Relaxed structures from a DFT study of interstitial Ru in SnO2 (P42/mnm)

They can include metastable forms and reference structures, such as a clean host or a free molecule. Learned potentials proposed many of the starting structures, and made any amorphous part.

A periodic cell (O48RuSn24, charge +6), relaxed in DD-RSH-CAM:
73
Lattice="9.5187 0 0 0 9.5187 0 0 0 9.6027" pbc="T T T"
Ru 2.368 0.003 0.009
Sn 9.081 0.136 0.01
O 1.306 1.545 0.011
O 6.286 1.459 0.009
O 8.076 3.239 0.01
O 3.297 3.255 0.01
Sn 4.816 4.75 0.009
Sn 9.435 4.773 0.01
O 1.435 6.268 0.011
O 6.175 6.284 0.009
O 3.426 7.976 0.007
O 7.963 8.063 0.009
Sn 5.172 9.384 0.012
O 3.522 0.727 1.304
O 1.215 8.795 1.301
O 0.906 3.943 1.607
O 5.678 3.871 1.612
O 3.827 5.579 1.606
O 8.572 5.651 1.612
O 8.541 0.936 1.693
Sn 7.104 2.466 1.654
Sn 2.354 2.619 1.685
Sn 2.379 6.904 1.685
Sn 7.148 7.056 1.654
O 5.71 8.585 1.694
O 1.465 1.48 3.151
O 6.089 1.47 3.167
O 3.366 3.268 3.245
O 8.03 3.269 3.24
Sn 9.457 4.738 3.247
Sn 4.794 4.785 3.246
O 1.366 6.255 3.246
O 6.222 6.252 3.239
O 3.269 8.041 3.15
O 8.163 8.051 3.167
Sn 9.479 0.089 3.275
Sn 4.769 9.435 3.272
O 3.779 0.823 4.811
O 8.518 0.944 4.814
Sn 2.381 2.365 4.811
Sn 7.039 2.369 4.811
O 0.921 3.82 4.811
O 5.676 3.858 4.811
O 3.812 5.703 4.81
O 8.575 5.664 4.811
Sn 2.353 7.158 4.811
Sn 7.212 7.153 4.811
O 5.733 8.577 4.809
O 0.954 8.7 4.811
Sn 4.772 9.434 6.347
Sn 9.483 0.086 6.351
O 3.366 3.268 6.375
O 8.029 3.27 6.383
Sn 9.457 4.739 6.375
Sn 4.794 4.784 6.375
O 1.367 6.255 6.376
O 6.221 6.253 6.382
O 1.466 1.481 6.472
O 6.089 1.471 6.455
O 3.269 8.042 6.473
O 8.161 8.052 6.455
O 8.542 0.936 7.931
Sn 2.354 2.622 7.936
Sn 2.378 6.904 7.937
O 5.709 8.588 7.931
Sn 7.104 2.466 7.969
O 0.906 3.946 8.014
O 5.679 3.871 8.01
O 3.825 5.576 8.014
O 8.572 5.651 8.009
Sn 7.147 7.056 7.968
O 3.513 0.732 8.321
O 1.21 8.791 8.319

A periodic cell (O48RuSn24, charge +6, net moment 2 μB), relaxed in DD-RSH-CAM with forces of up to 0.16 eV/Å left:
73
Lattice="9.5187 0 0 0 9.5187 0 0 0 9.6027" pbc="T T T"
O 1.321 1.56 0.033
O 8.059 3.256 0.007
Sn 4.808 4.746 -0.001
Sn 9.432 4.782 0.019
O 1.451 6.241 0.021
O 6.164 6.274 0.01
O 3.428 7.994 0.011
O 7.877 8.084 0.01
Sn 5.234 9.307 0.06
Ru 2.329 9.515 0.097
O 3.631 0.744 1.307
O 1.162 8.767 1.346
Sn 7.102 2.457 1.644
O 0.915 3.936 1.607
O 5.663 3.852 1.601
O 3.831 5.572 1.608
O 8.592 5.655 1.618
O 8.545 0.934 1.676
Sn 2.374 2.618 1.677
Sn 2.371 6.886 1.694
Sn 7.154 7.03 1.664
O 5.725 8.534 1.741
O 1.486 1.479 3.146
O 6.097 1.468 3.159
O 3.364 3.277 3.246
O 8.031 3.273 3.229
Sn 4.8 4.777 3.247
O 6.244 6.215 3.247
O 3.252 8.04 3.151
O 8.178 8.044 3.163
Sn 4.73 9.464 3.235
Sn 9.495 0.086 3.265
Sn 9.474 4.725 3.251
O 1.378 6.236 3.261
O 3.794 0.837 4.804
O 8.541 0.947 4.812
Sn 2.376 2.361 4.808
Sn 7.057 2.37 4.802
O 0.917 3.816 4.821
O 5.666 3.842 4.815
O 3.819 5.719 4.811
O 8.582 5.671 4.805
Sn 2.358 7.172 4.82
Sn 7.223 7.158 4.8
O 5.733 8.566 4.753
O 0.958 8.697 4.816
Sn 4.835 9.415 6.294
Sn 9.497 0.074 6.364
O 6.114 1.46 6.442
O 3.344 3.285 6.374
O 8.023 3.29 6.379
Sn 4.783 4.786 6.373
Sn 9.448 4.766 6.37
O 1.38 6.274 6.388
O 6.215 6.254 6.369
O 1.477 1.477 6.476
O 3.266 8.104 6.501
O 8.142 8.061 6.454
O 8.546 0.949 7.93
Sn 2.292 2.663 7.922
O 5.692 8.58 7.926
Sn 7.11 2.466 7.964
O 5.671 3.864 8
O 0.862 3.964 8.011
O 3.821 5.598 8.01
O 8.575 5.676 8.015
Sn 2.369 6.941 7.96
Sn 7.13 7.046 7.96
O 3.515 0.804 8.289
O 1.147 8.782 8.339
Sn 9.063 0.102 9.599
O 6.291 1.429 9.596
O 3.301 3.238 9.579

A periodic cell (O48RuSn24, charge +5, net moment 3 μB), relaxed in DD-RSH-CAM with forces of up to 0.23 eV/Å left:
73
Lattice="9.5187 0 0 0 9.5187 0 0 0 9.6027" pbc="T T T"
Ru 2.366 0.002 0.009
Sn 9.093 0.081 0.009
O 6.322 1.479 0.01
O 1.329 1.57 0.01
O 3.29 3.291 0.01
O 8.081 3.264 0.01
Sn 4.799 4.75 0.01
Sn 9.453 4.772 0.01
O 1.443 6.231 0.01
O 6.17 6.259 0.01
O 3.404 7.952 0.01
O 7.929 8.043 0.01
Sn 5.159 9.441 0.01
O 3.594 0.749 1.327
O 1.14 8.773 1.328
O 0.907 3.931 1.616
O 5.68 3.869 1.614
O 3.825 5.591 1.616
O 8.571 5.654 1.613
O 8.544 0.933 1.679
Sn 7.122 2.468 1.652
Sn 2.368 2.599 1.676
Sn 2.364 6.923 1.677
Sn 7.129 7.055 1.651
O 5.706 8.59 1.681
O 1.466 1.488 3.158
O 6.099 1.469 3.165
O 3.366 3.269 3.245
O 8.034 3.272 3.245
Sn 9.461 4.743 3.245
Sn 4.79 4.779 3.245
O 1.366 6.253 3.245
O 6.217 6.251 3.245
O 3.266 8.034 3.159
O 8.152 8.052 3.165
Sn 9.503 0.074 3.256
Sn 4.747 9.449 3.256
O 3.775 0.839 4.811
O 8.537 0.933 4.811
Sn 2.371 2.371 4.81
Sn 7.047 2.35 4.811
O 0.921 3.832 4.812
O 5.682 3.851 4.811
O 3.811 5.691 4.811
O 8.569 5.671 4.811
Sn 2.36 7.152 4.81
Sn 7.204 7.172 4.811
O 5.714 8.589 4.811
O 0.956 8.685 4.811
Sn 9.504 0.074 6.367
O 3.366 3.269 6.376
O 8.035 3.271 6.377
Sn 9.461 4.743 6.377
Sn 4.791 4.779 6.377
O 1.367 6.253 6.377
O 6.216 6.251 6.377
Sn 4.747 9.448 6.366
O 1.466 1.489 6.463
O 6.098 1.47 6.457
O 3.266 8.034 6.463
O 8.152 8.053 6.457
O 8.545 0.933 7.942
Sn 2.368 2.599 7.946
Sn 2.365 6.922 7.946
O 5.706 8.59 7.942
Sn 7.122 2.467 7.971
O 0.908 3.931 8.007
O 5.68 3.868 8.009
O 3.826 5.591 8.006
O 8.571 5.654 8.009
Sn 7.129 7.055 7.971
O 3.593 0.749 8.293
O 1.138 8.773 8.294

A periodic cell (O48RuSn24, charge +4, net moment 2 μB), relaxed in DD-RSH-CAM with forces of up to 0.19 eV/Å left:
73
Lattice="9.5187 0 0 0 9.5187 0 0 0 9.6027" pbc="T T T"
Ru 2.366 0.002 0.01
Sn 9.157 0.073 0.01
O 6.301 1.476 0.01
O 1.309 1.611 0.009
O 3.295 3.31 0.01
O 8.075 3.267 0.01
Sn 4.794 4.754 0.01
Sn 9.458 4.769 0.009
O 1.438 6.213 0.01
O 6.176 6.255 0.01
O 3.423 7.911 0.01
O 7.95 8.046 0.01
Sn 5.094 9.45 0.01
O 3.618 0.777 1.364
O 1.115 8.745 1.366
Sn 7.122 2.45 1.645
O 0.904 3.924 1.621
O 5.685 3.865 1.613
O 3.829 5.598 1.621
O 8.567 5.658 1.612
Sn 7.129 7.073 1.645
O 8.541 0.922 1.673
Sn 2.365 2.575 1.66
Sn 2.368 6.947 1.66
O 5.71 8.601 1.674
Sn 9.517 0.057 3.241
O 1.458 1.491 3.167
O 6.106 1.472 3.172
O 3.353 3.273 3.239
O 8.035 3.273 3.24
Sn 4.788 4.773 3.241
Sn 9.463 4.75 3.24
O 1.38 6.249 3.239
O 6.216 6.25 3.24
O 3.275 8.031 3.168
O 8.145 8.049 3.172
Sn 4.734 9.465 3.243
O 3.775 0.854 4.811
O 8.55 0.922 4.811
Sn 7.063 2.345 4.811
Sn 2.365 2.377 4.811
O 0.916 3.84 4.811
O 5.684 3.846 4.811
O 3.816 5.683 4.811
O 8.568 5.676 4.811
Sn 2.367 7.146 4.811
Sn 7.187 7.177 4.811
O 5.701 8.6 4.811
O 0.957 8.669 4.811
Sn 9.517 0.058 6.38
O 6.105 1.472 6.45
O 3.353 3.273 6.383
O 8.036 3.272 6.382
Sn 9.463 4.75 6.382
Sn 4.789 4.772 6.382
O 1.38 6.249 6.383
O 6.216 6.249 6.382
O 8.146 8.05 6.45
Sn 4.734 9.465 6.38
O 1.458 1.491 6.454
O 3.274 8.031 6.455
O 8.541 0.922 7.948
O 5.71 8.601 7.949
Sn 7.122 2.449 7.977
Sn 2.365 2.575 7.962
O 0.904 3.924 8.001
O 5.685 3.865 8.009
O 3.829 5.598 8.001
O 8.566 5.658 8.009
Sn 2.368 6.947 7.962
Sn 7.129 7.073 7.977
O 3.618 0.777 8.256
O 1.114 8.746 8.258

A periodic cell (O48RuSn24, charge +3, net moment 1 μB), relaxed in DD-RSH-CAM with forces of up to 0.10 eV/Å left:
73
Lattice="9.5187 0 0 0 9.5187 0 0 0 9.6027" pbc="T T T"
Ru 2.391 0.003 0
Sn 9.22 0.051 0
O 6.325 1.48 0.001
O 1.326 1.639 0.007
O 3.324 3.317 0
O 8.1 3.277 0
Sn 4.808 4.759 -0.001
Sn 9.495 4.765 0.001
O 1.459 6.207 0
O 6.202 6.248 0
O 7.976 8.046 -0.001
Sn 5.082 9.473 0
O 3.703 0.809 1.411
O 1.085 8.718 1.403
Sn 7.153 2.443 1.632
Sn 2.393 2.545 1.638
O 0.936 3.919 1.618
O 5.713 3.865 1.603
O 3.848 5.605 1.615
O 8.589 5.659 1.602
Sn 2.392 6.98 1.636
Sn 7.15 7.083 1.631
O 8.566 0.916 1.652
O 5.736 8.607 1.651
Sn 0.04 0.038 3.214
O 1.48 1.495 3.167
O 6.147 1.477 3.169
O 3.366 3.279 3.224
O 8.067 3.277 3.228
Sn 4.809 4.767 3.228
Sn 9.494 4.759 3.228
O 1.417 6.247 3.223
O 6.236 6.247 3.227
O 3.303 8.029 3.163
O 8.157 8.048 3.168
Sn 4.74 9.491 3.212
O 3.801 0.87 4.802
O 8.596 0.91 4.804
Sn 7.109 2.338 4.802
Sn 2.386 2.381 4.803
O 0.941 3.848 4.802
O 5.713 3.843 4.802
O 3.842 5.676 4.801
O 8.59 5.682 4.801
Sn 2.398 7.144 4.8
Sn 7.193 7.186 4.801
O 5.706 8.615 4.799
O 0.982 8.655 4.801
Sn 0.043 0.033 6.391
O 1.48 1.495 6.439
O 6.145 1.477 6.435
O 3.366 3.277 6.381
O 8.066 3.277 6.376
Sn 4.807 4.766 6.375
Sn 9.493 4.758 6.375
O 1.417 6.245 6.378
O 6.235 6.247 6.375
O 3.303 8.03 6.436
O 8.155 8.048 6.434
Sn 4.743 9.487 6.389
O 8.567 0.918 7.952
Sn 7.153 2.442 7.972
Sn 2.391 2.544 7.967
O 0.935 3.919 7.987
O 5.714 3.866 8.001
O 3.848 5.605 7.985
O 8.59 5.66 8
Sn 2.39 6.98 7.964
Sn 7.149 7.082 7.971
O 5.737 8.608 7.951
O 3.698 0.806 8.199
O 1.08 8.715 8.192
O 3.457 7.886 9.596

A periodic cell (O48RuSn24, charge +2), relaxed in DD-RSH-CAM with forces of up to 0.12 eV/Å left:
73
Lattice="9.5187 0 0 0 9.5187 0 0 0 9.6027" pbc="T T T"
Ru 2.394 0.003 0
Sn 9.286 0.053 0
O 6.298 1.474 0
O 1.31 1.72 -0.001
O 3.338 3.321 0
O 8.088 3.284 0
Sn 4.805 4.758 0
Sn 9.497 4.766 0
O 1.445 6.202 0
O 6.214 6.241 0
O 3.473 7.8 0.001
O 8.002 8.055 0
Sn 5.018 9.473 0
O 3.723 0.841 1.473
O 1.063 8.685 1.471
O 8.573 0.914 1.644
Sn 7.154 2.425 1.626
Sn 2.38 2.524 1.624
O 0.93 3.925 1.624
O 5.718 3.857 1.603
O 3.852 5.597 1.624
O 8.584 5.668 1.603
Sn 2.403 6.999 1.625
Sn 7.149 7.1 1.626
O 5.727 8.609 1.645
Sn 0.052 0.017 3.205
O 1.471 1.495 3.175
O 6.164 1.473 3.177
O 3.352 3.283 3.22
O 8.07 3.28 3.223
Sn 4.806 4.755 3.224
Sn 9.496 4.77 3.223
O 1.431 6.242 3.222
O 6.233 6.244 3.222
O 3.312 8.029 3.175
O 8.139 8.051 3.177
Sn 4.731 9.509 3.206
O 3.8 0.889 4.801
O 8.608 0.902 4.801
Sn 7.127 2.336 4.801
Sn 2.377 2.389 4.801
O 5.715 3.834 4.802
O 0.932 3.856 4.802
O 3.851 5.669 4.801
O 8.588 5.692 4.801
Sn 2.407 7.137 4.802
Sn 7.174 7.189 4.801
O 0.982 8.636 4.801
O 5.694 8.622 4.802
Sn 0.052 0.017 6.397
O 1.471 1.496 6.427
O 6.164 1.474 6.426
O 3.352 3.283 6.382
O 8.069 3.281 6.38
Sn 4.806 4.755 6.379
Sn 9.496 4.77 6.38
O 1.431 6.242 6.383
O 6.233 6.244 6.381
O 3.311 8.029 6.429
O 8.138 8.052 6.426
Sn 4.731 9.509 6.397
O 8.574 0.915 7.958
Sn 7.154 2.425 7.976
Sn 2.381 2.524 7.978
O 0.93 3.925 7.979
O 5.718 3.857 8
O 3.853 5.598 7.979
O 8.585 5.668 8
Sn 2.403 7 7.979
Sn 7.149 7.1 7.977
O 5.727 8.609 7.958
O 3.722 0.842 8.129
O 1.062 8.686 8.133

A periodic cell (O48RuSn24, charge +1, net moment 1 μB), relaxed in DD-RSH-CAM with forces of up to 0.10 eV/Å left:
73
Lattice="9.5187 0 0 0 9.5187 0 0 0 9.6027" pbc="T T T"
Sn 9.468 0.05 0
Ru 3.486 0.546 0.001
O 1.372 1.528 -0.001
O 6.477 1.583 0
O 3.379 3.06 0
O 8.119 3.403 0
Sn 4.749 4.729 0
Sn 0.027 4.803 0
O 1.446 6.228 0
O 6.21 6.24 0
O 3.194 8.086 0
O 7.755 8.261 0
Sn 5.765 9.269 0
O 8.581 0.948 1.619
Sn 7.219 2.498 1.639
O 0.918 3.917 1.612
O 5.692 3.872 1.602
O 3.804 5.647 1.576
O 8.629 5.703 1.597
Sn 2.354 7.151 1.608
O 0.86 8.611 1.576
Sn 2.269 2.459 1.689
Sn 7.154 7.021 1.678
O 5.796 8.499 1.823
O 3.597 0.933 1.901
Sn 4.747 0.015 3.239
Sn 9.484 0 3.212
O 1.318 1.549 3.245
O 6.211 1.5 3.164
O 3.242 3.356 3.229
O 8.077 3.351 3.244
Sn 0.012 4.805 3.235
Sn 4.728 4.756 3.212
O 6.231 6.149 3.247
O 1.445 6.255 3.205
O 3.309 8.033 3.196
O 8.101 8.001 3.215
O 3.809 0.937 4.801
O 8.516 0.882 4.801
Sn 2.348 2.384 4.802
Sn 7.1 2.371 4.801
O 5.633 3.809 4.801
O 0.937 3.898 4.802
O 3.831 5.696 4.802
O 8.601 5.71 4.801
Sn 2.383 7.166 4.802
Sn 7.132 7.154 4.801
O 0.934 8.641 4.801
O 5.685 8.616 4.801
Sn 4.747 0.015 6.364
Sn 9.484 0 6.391
O 1.319 1.548 6.358
O 6.211 1.5 6.439
O 3.243 3.355 6.374
O 8.077 3.351 6.359
Sn 0.012 4.805 6.368
Sn 4.728 4.756 6.391
O 6.232 6.148 6.356
O 1.445 6.256 6.398
O 3.309 8.034 6.407
O 8.101 8 6.388
O 3.599 0.933 7.704
O 5.796 8.498 7.779
Sn 2.268 2.459 7.913
Sn 7.154 7.02 7.925
O 8.582 0.949 7.984
Sn 7.22 2.498 7.964
O 0.918 3.916 7.991
O 5.692 3.872 8.001
O 3.804 5.647 8.027
O 8.629 5.702 8.006
Sn 2.354 7.15 7.995
O 0.86 8.611 8.028

A periodic cell (O48RuSn24), relaxed in DD-RSH-CAM with forces of up to 0.27 eV/Å left:
73
Lattice="9.5187 0 0 0 9.5187 0 0 0 9.6027" pbc="T T T"
Sn 9.467 0.046 0
Ru 3.475 0.591 -0.001
O 6.519 1.587 -0.001
O 3.364 3.115 0.001
O 8.121 3.421 0
Sn 4.741 4.734 0
Sn 0.043 4.794 0
O 1.447 6.205 0.001
O 6.217 6.231 0
O 3.145 8.085 0.002
O 7.762 8.255 0
Sn 5.71 9.292 0
O 8.588 0.955 1.624
Sn 7.221 2.499 1.637
O 0.917 3.894 1.615
O 5.688 3.868 1.603
O 3.815 5.66 1.58
O 8.636 5.699 1.6
Sn 2.358 7.163 1.602
O 0.834 8.593 1.583
Sn 2.287 2.437 1.694
Sn 7.161 7.025 1.677
O 5.821 8.496 1.846
O 3.537 0.918 1.994
Sn 4.743 0.01 3.228
Sn 9.487 0.005 3.214
O 6.219 1.503 3.165
O 3.231 3.378 3.235
O 8.076 3.356 3.245
Sn 0.022 4.798 3.234
Sn 4.726 4.76 3.211
O 6.243 6.137 3.249
O 1.449 6.251 3.2
O 3.317 8.011 3.204
O 8.116 7.994 3.224
O 1.282 1.574 3.261
O 3.826 0.94 4.801
O 8.504 0.874 4.801
Sn 2.357 2.373 4.802
Sn 7.096 2.372 4.801
O 5.632 3.81 4.801
O 0.945 3.9 4.802
O 3.841 5.703 4.802
O 8.608 5.708 4.801
Sn 2.386 7.159 4.803
Sn 7.134 7.15 4.801
O 0.943 8.643 4.801
O 5.685 8.615 4.801
O 1.285 1.57 6.343
Sn 4.745 0.011 6.374
Sn 9.487 0.005 6.389
O 6.22 1.503 6.437
O 3.231 3.38 6.366
O 8.076 3.357 6.357
Sn 0.022 4.799 6.369
Sn 4.727 4.76 6.392
O 6.244 6.136 6.354
O 1.45 6.252 6.404
O 3.314 8.015 6.402
O 8.117 7.993 6.379
O 3.549 0.929 7.611
O 5.82 8.497 7.756
Sn 2.288 2.439 7.908
Sn 7.161 7.026 7.926
O 8.589 0.955 7.978
Sn 7.222 2.499 7.965
O 0.917 3.894 7.988
O 5.688 3.868 8
O 3.815 5.661 8.024
O 8.636 5.7 8.004
Sn 2.358 7.164 8.004
O 0.834 8.593 8.02
O 1.375 1.515 9.601

A periodic cell (O48RuSn24, net moment 2 μB), relaxed in DD-RSH-CAM:
73
Lattice="9.5187 0 0 0 9.5187 0 0 0 9.6027" pbc="T T T"
Sn 9.461 0.049 0
Ru 3.476 0.542 0.001
O 1.374 1.525 0
O 6.478 1.578 0
O 3.366 3.09 0
O 8.109 3.411 0
Sn 4.744 4.733 0
Sn 0.028 4.802 0
O 1.45 6.22 0
O 6.206 6.24 0
O 3.192 8.076 0
O 7.761 8.257 0
Sn 5.755 9.266 0
O 8.585 0.956 1.625
Sn 7.218 2.5 1.64
O 0.909 3.907 1.611
O 5.688 3.867 1.603
O 3.806 5.655 1.583
O 8.634 5.704 1.599
Sn 2.352 7.144 1.612
O 0.86 8.605 1.575
Sn 2.272 2.465 1.691
Sn 7.157 7.019 1.679
O 5.8 8.498 1.83
O 3.598 0.935 1.903
Sn 4.748 0.014 3.24
Sn 9.486 0.001 3.213
O 1.32 1.545 3.246
O 6.209 1.497 3.165
O 3.244 3.359 3.23
O 8.075 3.353 3.246
Sn 0.012 4.802 3.237
Sn 4.729 4.76 3.214
O 6.234 6.147 3.248
O 1.445 6.251 3.208
O 3.309 8.039 3.197
O 8.106 8.003 3.216
O 3.812 0.941 4.803
O 8.514 0.883 4.803
Sn 2.348 2.384 4.801
Sn 7.099 2.373 4.801
O 5.631 3.807 4.8
O 0.938 3.892 4.801
O 3.833 5.703 4.803
O 8.601 5.712 4.803
Sn 2.384 7.164 4.802
Sn 7.136 7.153 4.802
O 0.941 8.641 4.801
O 5.688 8.613 4.8
Sn 4.747 0.014 6.363
Sn 9.486 0.001 6.39
O 1.321 1.544 6.358
O 6.209 1.497 6.438
O 3.244 3.36 6.372
O 8.075 3.353 6.357
Sn 0.012 4.803 6.367
Sn 4.729 4.76 6.389
O 6.234 6.147 6.355
O 1.445 6.251 6.395
O 3.309 8.039 6.406
O 8.106 8.003 6.388
O 3.599 0.936 7.702
O 5.798 8.498 7.772
Sn 2.273 2.465 7.912
Sn 7.157 7.019 7.924
O 8.585 0.956 7.981
Sn 7.218 2.5 7.963
O 0.909 3.908 7.989
O 5.688 3.867 7.997
O 3.806 5.654 8.023
O 8.634 5.704 8.007
Sn 2.352 7.143 7.991
O 0.86 8.605 8.025

A periodic cell (O48RuSn24, charge +1, net moment 1 μB), relaxed in DD-RSH-CAM with forces of up to 0.10 eV/Å left:
73
Lattice="9.5187 0 0 0 9.5187 0 0 0 9.6027" pbc="T T T"
Ru 2.395 0.003 0
Sn 9.276 0.058 0.001
O 6.296 1.478 0
O 1.296 1.713 0.003
O 3.336 3.32 0
O 8.091 3.288 0.001
Sn 4.799 4.76 0
Sn 9.503 4.764 0
O 1.446 6.204 0
O 6.211 6.237 -0.001
O 8.003 8.05 0
Sn 5.028 9.467 -0.001
O 3.725 0.843 1.475
O 1.059 8.684 1.467
O 8.561 0.917 1.65
Sn 7.152 2.431 1.627
Sn 2.381 2.516 1.625
O 0.936 3.923 1.623
O 5.715 3.858 1.602
O 3.847 5.601 1.625
O 8.586 5.666 1.604
Sn 2.403 7.008 1.623
Sn 7.149 7.094 1.627
O 5.738 8.605 1.646
Sn 0.049 0.016 3.205
O 1.468 1.496 3.176
O 6.163 1.478 3.178
O 3.352 3.285 3.222
O 8.074 3.286 3.224
Sn 4.802 4.755 3.224
Sn 9.5 4.77 3.224
O 1.431 6.241 3.22
O 6.229 6.238 3.224
O 3.315 8.028 3.174
O 8.139 8.046 3.178
Sn 4.732 9.512 3.203
O 3.802 0.89 4.803
O 8.604 0.902 4.804
Sn 7.129 2.34 4.802
Sn 2.378 2.384 4.802
O 5.716 3.834 4.801
O 0.939 3.855 4.801
O 3.845 5.67 4.802
O 8.586 5.691 4.802
Sn 2.405 7.141 4.801
Sn 7.172 7.186 4.801
O 0.981 8.635 4.8
O 5.697 8.624 4.799
Sn 0.051 0.013 6.4
O 1.468 1.496 6.429
O 6.163 1.478 6.425
O 3.352 3.284 6.382
O 8.073 3.287 6.379
Sn 4.802 4.754 6.379
Sn 9.5 4.77 6.379
O 1.431 6.24 6.382
O 6.229 6.238 6.379
O 3.315 8.028 6.427
O 8.139 8.047 6.425
Sn 4.733 9.51 6.399
O 8.564 0.919 7.956
Sn 7.153 2.431 7.976
Sn 2.381 2.516 7.98
O 0.935 3.922 7.978
O 5.716 3.858 7.999
O 3.848 5.601 7.98
O 8.587 5.667 8.001
Sn 2.402 7.008 7.979
Sn 7.15 7.094 7.976
O 5.74 8.607 7.953
O 3.727 0.843 8.133
O 1.06 8.684 8.132
O 3.487 7.807 9.6

A periodic cell (O48RuSn24, charge +6, net moment 4 μB), relaxed in DD-RSH-CAM with forces of up to 0.18 eV/Å left:
73
Lattice="9.5187 0 0 0 9.5187 0 0 0 9.6027" pbc="T T T"
Ru 2.356 0.028 0.01
Sn 9.054 0.117 0.009
O 6.306 1.471 0.01
O 1.321 1.582 0.01
O 3.287 3.299 0.01
O 8.045 3.271 0.01
Sn 4.788 4.76 0.01
Sn 9.432 4.765 0.01
O 1.388 6.25 0.01
O 6.162 6.261 0.01
O 3.365 7.972 0.01
O 7.911 8.061 0.01
Sn 5.154 9.423 0.01
O 3.583 0.755 1.328
O 1.115 8.789 1.338
O 0.891 3.925 1.622
O 5.645 3.881 1.625
O 3.774 5.629 1.574
O 8.551 5.642 1.618
O 8.534 0.951 1.693
Sn 7.094 2.476 1.656
Sn 2.368 2.612 1.679
Sn 2.304 6.956 1.666
Sn 7.128 7.056 1.651
O 5.692 8.581 1.687
Sn 0.028 0.042 3.218
O 1.484 1.493 3.152
O 6.087 1.469 3.188
Sn 9.442 4.743 3.247
Sn 4.71 4.868 3.172
O 1.36 6.241 3.249
O 3.25 8.021 3.158
O 8.152 8.047 3.16
O 3.38 3.294 3.263
O 7.995 3.273 3.271
O 6.208 6.23 3.258
Sn 4.72 9.44 3.253
O 3.769 0.846 4.811
O 8.607 0.876 4.811
Sn 7.141 2.212 4.811
Sn 2.35 2.366 4.811
O 0.902 3.823 4.811
O 5.685 3.828 4.811
O 3.815 5.687 4.811
O 8.545 5.667 4.811
Sn 2.34 7.155 4.811
Sn 7.211 7.195 4.811
O 5.704 8.591 4.811
O 0.966 8.676 4.811
Sn 0.029 0.042 6.404
O 6.086 1.47 6.434
O 3.38 3.294 6.359
O 7.994 3.273 6.352
Sn 9.441 4.743 6.375
O 1.361 6.241 6.373
O 6.207 6.23 6.364
Sn 4.721 9.439 6.368
O 1.484 1.493 6.47
Sn 4.71 4.867 6.45
O 3.249 8.021 6.464
O 8.151 8.048 6.462
O 8.534 0.951 7.928
Sn 2.368 2.612 7.943
O 5.692 8.582 7.936
Sn 7.094 2.476 7.966
O 0.891 3.925 8.001
O 5.645 3.881 7.997
O 3.774 5.629 8.048
O 8.551 5.642 8.004
Sn 2.304 6.955 7.956
Sn 7.128 7.056 7.971
O 3.581 0.755 8.293
O 1.115 8.789 8.285
